CrNi₂Sn [Pm3̄m]
functional: PBEsol
remark: not the ground state
energy of formation: 0.0 eV/atom

InGeP [P6₃mc]
functional: OFR2
density of states within about 0.2 eV of the Fermi level: 0.414 states/eV per atom

Ba₂Au₃Pb₄As [P4̄m2]
functional: PET-MAD-S 1.6 (machine-learned potential)
volume: 29 Å³/atom

LiCd₂InSe₄ [I4̄2m], biaxially strained by +3% in the (001) plane, cell otherwise fixed
functional: r2SCAN
hole mass (harmonic mean over directions): 0.417 m_e
energy relative to the unstrained cell: 12.35 meV/atom
mean in-plane stress, positive in tension: 2.278 GPa

Co₃Sb [Pm3̄m]
functional: PET-OMat-S (machine-learned potential)
shear modulus (Hill average): 81.11 GPa
Young's modulus (Hill average): 208.6 GPa
elastic constant C11: 235.7 GPa
elastic constant C12: 125.9 GPa
elastic constant C44: 105.3 GPa
Poisson's ratio (Hill average): 0.286

Lu₃O₄I [P4/mmm], using the Lu₃O₄At cell parameters
functional: PBEsol
elastic constant C33: 84.02 GPa
elastic constant C44: 1.65 GPa
Poisson's ratio (Hill average): 0.346

Y₄Hf₃Zr₃O₁₈ [Cm], external pressure of 5 GPa
functional: GW (G0W0@r²SCAN)
calculated band gap: 4.5 eV

Ni₅Cu [P6̄m2]
functional: PBEsol+SOC
density of states within about 0.2 eV of the Fermi level: 1.703 states/eV per atom
largest spin moment on one atom: 0.634 μB
largest orbital moment on one atom, in size: 0.049 μB

Na₃TaS₄ [I4̄2m]
functional: MACE-MPA-0 (machine-learned potential)
shear modulus (Hill average): 7.05 GPa
Young's modulus (Hill average): 19.08 GPa
elastic constant C11: 28.70 GPa
elastic constant C12: 17.80 GPa
elastic constant C13: 18.06 GPa
elastic constant C33: 29.42 GPa

C₄H₁₀Cl₂N₁₀Zn [C2/c]
functional: LDA
calculated smallest direct gap: 4.276 eV

Nb₃WC₂N₂ [P3m1]
functional: RPA@r²SCAN
energy of formation: -0.7 eV/atom

ErAgTe₂ [P4̄2₁m], external pressure of 1 GPa
functional: r2SCAN
net moment: 0.7 μB/atom

Sn7Ge2Si5 [R3m]
functional: PBEsol
calculated band gap: 0.0 eV

Ba₂Zn₇Sn [P4̄m2]
functional: r²SCAN+D3(BJ)
remark: doubtful: it includes the strain energy of another functional's geometry
energy of formation: -0.2 eV/atom

Ba2Ni2Sn [C2/c]
functional: HSE06
calculated band gap: 0.0 eV

PdNi₂AsTe [P2₁/m]
functional: PBEsol
density of states within about 0.2 eV of the Fermi level: 0.632 states/eV per atom

HfTiGe₂O₈ [I4̄], under biaxial strain of +1.6% in the (001) plane
functional: vdW-DF2
median energy of the optical transitions: 5.842 eV
energy relative to the unstrained cell: 6.565 meV/atom
mean in-plane stress, positive in tension: 6.216 GPa

Na4TeO5 [I4]
functional: MACE-MPA-0 (machine-learned potential)
volume: 14 Å³/atom
experiment: Na4TeO5 (P-1): volume 11.88 Å³/atom (diffraction)

YbSb2O4I [P4/mmm]
functional: MACE-MPA-0 (machine-learned potential)
volume: 17 Å³/atom

Cs₃RbK₂P₂ [P3m1]
functional: HSE06
calculated band gap: 0.7 eV

Al5As4Sb [R-3m]
functional: PBEsol
remark: doubtful
density of states within about 0.2 eV of the Fermi level: 0.317 states/eV per atom

NiRuAl3 [Cmmm]
functional: HSE06
remark: doubtful: it includes the strain energy of another functional's geometry
energy of formation: -0.7 eV/atom

Nb₃B₂ [P4/mbm], uniaxial [110] strain of +1%
functional: PBEsol
volume: 12 Å³/atom

Zr₅Se₄ [I4/m]
functional: MACE-MPA-0 (machine-learned potential)
shear modulus (Hill average): 40.46 GPa
Young's modulus (Hill average): 104.8 GPa
elastic constant C11: 127.9 GPa
elastic constant C12: 62.49 GPa
elastic constant C13: 57.53 GPa
elastic constant C33: 156.5 GPa

Sr2YBiO2Te3 [Cm]
functional: PBEsol
volume: 27 Å³/atom

CuGaCl4 [I-4]
functional: PBEsol+U
mean electron mass: 0.51 m_e

TaNb2Mn3 [I4/mmm]
functional: MACE-MPA-0 (machine-learned potential)
volume: 14 Å³/atom

C18H10Se2 [P21/c]
functional: DD-PBE0
calculated band gap: 3.7 eV

BeCu₃S₄ [P4̄3m]
functional: SevenNet-0 (machine-learned potential)
shear modulus (Hill average): 20.55 GPa
Young's modulus (Hill average): 57.60 GPa
elastic constant C11: 114.3 GPa
elastic constant C12: 89.45 GPa
elastic constant C44: 28.78 GPa
Poisson's ratio (Hill average): 0.402

Cr₄NiGaS₈ [F4̄3m]
functional: MACE-MPA-0 (machine-learned potential)
volume: 17 Å³/atom

LaAu₆Si₂ [P4/mmm], under biaxial strain of -1.6% in the (001) plane
functional: HSE06
volume: 19 Å³/atom

BeHg3STe3 [R3m]
functional: HSE06
remark: doubtful: it includes the strain energy of another functional's geometry
energy of formation: -0.2 eV/atom